Measurements on unstrained TiOF (rutile, P42/mnm) find a density of 4.22 g/cm³ (X-ray density, X-ray cell). DFT-PBEsol gives TiOF (space group R-3m, No. 166) (-0.5% biaxial strain in the (0001) plane) a unit-cell edge length a of 3.430 angstrom, a unit cell dimension c of 17.46 angstrom, a mass density of 4.641 g/cm3, a mean nearest-neighbour (NN) spacing of 2.091 angstrom, a shortest center-to-vertex distance in the O coordination polyhedron of 2.027 angstrom and a distance from oxygen to the furthest atom in its first coordination sphere of 2.033 angstrom.
DFT-PBEsol predicts that CuMnSb (space group I-4m2) has a unit-cell edge length a of 4.240 angstrom, a unit cell dimension c of 5.950 angstrom, a mass density of 7.460 g/cm3, a mean nearest-neighbour (NN) spacing of 2.590 angstrom, a shortest center-to-vertex distance in the Cu coordination polyhedron of 2.590 angstrom and a distance from copper to the furthest atom in its first coordination sphere of 2.590 angstrom.
DFT-r2SCAN gives Pt$_3$Ru$_5$ (space group P-6m2, No. 187) (+2.4% biaxial strain in the (0001) plane) a unit-cell edge length a of 2.791 angstrom, a unit cell dimension c of 17.39 angstrom, a mass density of 15.44 g/cm3, a mean nearest-neighbour (NN) spacing of 2.660 angstrom, a shortest center-to-vertex distance in the Pt coordination polyhedron of 2.723 angstrom and a distance from platinum to the furthest atom in its first coordination sphere of 2.846 angstrom.
PBE+D3(BJ) predicts that ordered Sb$_2$S$_{1.5}$Se$_{1.5}$ (space group Pm, No. 6) (+1.2% biaxial strain in the (001) plane) has a unit-cell edge length a of 11.26 angstrom, a unit cell dimension b of 3.962 angstrom, a unit cell dimension c of 11.28 angstrom, a mass density of 5.412 g/cm3, a mean nearest-neighbour (NN) spacing of 2.608 angstrom and a shortest center-to-vertex distance in the Sb coordination polyhedron of 2.492 angstrom.
In the lab, unstrained BN (w-BN, P63mc) shows a = 2.55, c = 4.213 Å (298 K, X-ray structural analysis). In the lab, unstrained BN (wurtzite, P63mc) shows a density of 3.48 g/cm³ (300 K). DFT-PBE predicts that w-BN (space group P63mc) (-0.75% biaxial strain in the (0001) plane) has a unit-cell edge length a of 2.535 angstrom, a unit cell dimension c of 4.228 angstrom, a mass density of 3.503 g/cm3, a mean nearest-neighbour (NN) spacing of 1.557 angstrom, a shortest center-to-vertex distance in the N coordination polyhedron of 1.557 angstrom and a distance from nitrogen to the furthest atom in its first coordination sphere of 1.583 angstrom.
DFT-PBEsol gives NiPdGeSi (space group P4mm, No. 99) a unit-cell edge length a of 3.302 angstrom, a unit cell dimension c of 4.929 angstrom, a mass density of 8.211 g/cm3, a mean nearest-neighbour (NN) spacing of 2.367 angstrom, a shortest center-to-vertex distance in the Ge coordination polyhedron of 2.361 angstrom and a distance from germanium to the furthest atom in its first coordination sphere of 2.809 angstrom.
DFT-PBE predicts that Hf$_3$CN$_2$ (space group P-3m1, No. 164) (-0.8% biaxial strain in the (0001) plane) has a unit-cell edge length a of 3.222 angstrom, a unit cell dimension c of 7.977 angstrom, a mass density of 13.33 g/cm3, a mean nearest-neighbour (NN) spacing of 2.268 angstrom, a shortest center-to-vertex distance in the N coordination polyhedron of 2.263 angstrom and a distance from nitrogen to the furthest atom in its first coordination sphere of 2.324 angstrom.
DFT-PBE predicts that PtLa$_2$O$_4$ (space group I4/mmm, No. 139) (at 2 GPa) has a unit-cell edge length a of 4.074 angstrom, a unit cell dimension c of 12.68 angstrom, a mass density of 8.473 g/cm3, a mean nearest-neighbour (NN) spacing of 2.235 angstrom and a Pt-site bond length averaged over the 4 nearest neighbours of 2.037 angstrom.
DFT-PBEsol gives SnAgCa$_2$ (space group Amm2, No. 38) a unit-cell edge length a of 4.783 angstrom, a unit cell dimension b of 3.912 angstrom, a unit cell dimension c of 11.62 angstrom, a mass density of 4.686 g/cm3, a mean nearest-neighbour (NN) spacing of 3.054 angstrom and a shortest center-to-vertex distance in the Sn coordination polyhedron of 2.907 angstrom.
DFT-PBE gives AlGaMgO$_4$ (space group Imma, No. 74) (+2% biaxial strain in the (001) plane) a unit-cell edge length a of 5.949 angstrom, a unit cell dimension b of 6.031 angstrom, a unit cell dimension c of 8.140 angstrom, a mass density of 4.208 g/cm3, a mean nearest-neighbour (NN) spacing of 1.959 angstrom and a shortest center-to-vertex distance in the Al coordination polyhedron of 1.921 angstrom.
Experimentally, unstrained NaS (β, Li2O2 type, P63/mmc) has a density of 2.05 g/cm³. Experimentally, unstrained NaS (P63/mmc) has a = 4.494, c = 10.228 Å (X-ray rotation and powder photographs). DFT-PBE gives β-NaS (space group P6$_3$/mmc, No. 194) (-0.5% uniaxial strain along [0001]) a unit-cell edge length a of 4.510 angstrom, a unit cell dimension c of 10.23 angstrom, a mass density of 2.030 g/cm3, a mean nearest-neighbour (NN) spacing of 2.537 angstrom, a shortest center-to-vertex distance in the S coordination polyhedron of 2.169 angstrom and a distance from sulfur to the furthest atom in its first coordination sphere of 2.169 angstrom.
DFT-PBE gives Al$_2$Ga$_4$InYN$_8$ (space group Cm, No. 8) a unit-cell edge length a of 13.14 angstrom, a unit cell dimension b of 6.640 angstrom, a unit cell dimension c of 4.649 angstrom, a mass density of 5.310 g/cm3, a mean nearest-neighbour (NN) spacing of 1.968 angstrom and a β (conventional cell) of 90.11 deg.
When CoGe (P213) is measured, a = 4.639 Å (cubic B20 (FeSi type), 300 K, powder x-ray diffraction). When CoGe (Ni3Sn4 type, C2/m) is measured, the density is 8.24 g/cm³ (pycnometric). DFT-PBE predicts that cubic CoGe has a unit-cell edge length a of 4.636 angstrom, a mass density of 8.772 g/cm3 and a mean nearest-neighbour (NN) spacing of 2.382 angstrom.
PBE+U predicts that V$_2$K$_2$O$_3$F$_2$ (space group C2/m, No. 12) has a unit-cell edge length a of 12.17 angstrom, a unit cell dimension b of 8.592 angstrom, a unit cell dimension c of 6.483 angstrom and a β (conventional cell) of 92.40 deg.
DFT-r2SCAN gives Zn$_2$PF (space group P-6m2, No. 187) a unit-cell edge length a of 4.059 angstrom, a unit cell dimension c of 4.668 angstrom, a mass density of 4.505 g/cm3 and a mean nearest-neighbour (NN) spacing of 2.334 angstrom.
In experiments on TaAlO4 (alumotantite, Pbcn) at ambient pressure, the density is 7.47 g/cm³. DFT-PBE gives TaAlO$_4$ (space group P2/c, No. 13) (at 5 GPa) a unit-cell edge length a of 4.533 angstrom, a unit cell dimension b of 5.465 angstrom, a unit cell dimension c of 4.895 angstrom, a mass density of 7.451 g/cm3, a mean nearest-neighbour (NN) spacing of 1.901 angstrom and an Al-site bond length averaged over the 8 nearest neighbours of 2.181 angstrom.
rev-vdW-DF2 gives Ge2SbAsTe5 (space group P3m1) a unit-cell edge length a of 4.212 angstrom, a unit cell dimension c of 16.90 angstrom, a mass density of 6.269 g/cm3 and a mean nearest-neighbour (NN) spacing of 2.957 angstrom.
DFT-PBEsol predicts that ZnPbTe$_2$ (space group I4/mcm, No. 140) (at 3 GPa) has a unit-cell edge length a of 7.711 angstrom, a unit cell dimension c of 6.886 angstrom, a mass density of 8.562 g/cm3, a mean nearest-neighbour (NN) spacing of 2.814 angstrom, a shortest center-to-vertex distance in the Zn coordination polyhedron of 2.652 angstrom and a distance from zinc to the furthest atom in its first coordination sphere of 2.652 angstrom.
DFT-PBE gives ordered Zr$_{0.4}$Ti$_{0.6}$N (space group C2/m, No. 12) (-0.75% biaxial strain in the (001) plane) a unit-cell edge length a of 10.26 angstrom, a unit cell dimension b of 3.085 angstrom, a unit cell dimension c of 7.658 angstrom, a mass density of 6.225 g/cm3, a mean nearest-neighbour (NN) spacing of 2.140 angstrom and a shortest center-to-vertex distance in the Ti coordination polyhedron of 2.105 angstrom.
DFT-PBE gives Co$_{13}$YSr$_2$B$_2$ (space group P6/mmm, No. 191) a unit-cell edge length a of 5.126 angstrom and a unit cell dimension c of 10.63 angstrom.
DFT-PBEsol predicts that SnAg$_2$Au (space group Pmm2, No. 25) (+1.6% biaxial strain in the (010) plane) has a unit-cell edge length a of 3.063 angstrom, a unit cell dimension b of 9.197 angstrom, a unit cell dimension c of 5.421 angstrom, a mass density of 11.56 g/cm3, a mean nearest-neighbour (NN) spacing of 2.861 angstrom and a shortest center-to-vertex distance in the Au coordination polyhedron of 2.828 angstrom.
DFT-r2SCAN predicts that Ga$_5$P$_3$AsSb (space group Cm, No. 8) has a unit-cell edge length a of 6.895 angstrom, a unit cell dimension b of 3.981 angstrom, a unit cell dimension c of 16.45 angstrom, a mass density of 4.739 g/cm3, a mean nearest-neighbour (NN) spacing of 2.401 angstrom and a β (conventional cell) of 98.02 deg.
DFT-PBEsol gives ordered Ge$_{0.5}$Sn$_{0.5}$O$_2$ (space group P-4m2, No. 115) a unit-cell edge length a of 3.389 angstrom, a unit cell dimension c of 5.560 angstrom, a mass density of 6.639 g/cm3 and a mean nearest-neighbour (NN) spacing of 1.926 angstrom.
DFT-r2SCAN gives Zr6CN5 (space group P2/m) (+1.2% uniaxial strain along [100]) a unit-cell edge length a of 5.721 angstrom, a unit cell dimension b of 3.252 angstrom, a unit cell dimension c of 7.945 angstrom, a mass density of 7.071 g/cm3, a mean nearest-neighbour (NN) spacing of 2.294 angstrom and a shortest center-to-vertex distance in the N coordination polyhedron of 2.284 angstrom.
DFT-PBE gives NiCo$_2$VSi$_2$ (space group Pmc2$_1$, No. 26) (+0.8% biaxial strain in the (001) plane) a unit-cell edge length a of 3.617 angstrom, a unit cell dimension b of 6.824 angstrom, a unit cell dimension c of 5.780 angstrom, a mass density of 6.604 g/cm3, a mean nearest-neighbour (NN) spacing of 2.311 angstrom and a shortest center-to-vertex distance in the Co coordination polyhedron of 2.216 angstrom.
DFT-PBE predicts that ordered CdS$_{0.8}$Se$_{0.2}$ (space group R3m, No. 160) (at 4 GPa) has a unit-cell edge length a of 4.138 angstrom, a unit cell dimension c of 50.75 angstrom, a mass density of 5.091 g/cm3, a mean nearest-neighbour (NN) spacing of 2.523 angstrom, a shortest center-to-vertex distance in the Se coordination polyhedron of 2.593 angstrom and a distance from selenium to the furthest atom in its first coordination sphere of 2.618 angstrom.
DFT-PBE gives ordered PbS$_{0.4}$Se$_{0.6}$ (space group R-3m, No. 166) a unit-cell edge length a of 4.336 angstrom, a unit cell dimension c of 53.12 angstrom, a mass density of 7.700 g/cm3, a mean nearest-neighbour (NN) spacing of 3.058 angstrom, a shortest center-to-vertex distance in the Pb coordination polyhedron of 3.020 angstrom and a distance from lead to the furthest atom in its first coordination sphere of 3.099 angstrom.
Experimentally, MgF2 (sellaite, P42/mnm) at ambient pressure has a density of 3.15 g/cm³ (298 K). DFT-PBEsol gives PdF2-type MgF$_2$ (at 20 GPa) a unit-cell edge length a of 4.725 angstrom, a mass density of 3.923 g/cm3, a mean nearest-neighbour (NN) spacing of 1.931 angstrom, a shortest center-to-vertex distance in the Mg coordination polyhedron of 1.931 angstrom, a distance from magnesium to the furthest atom in its first coordination sphere of 1.931 angstrom and a volume strain ε$_V$ of -12.51 %.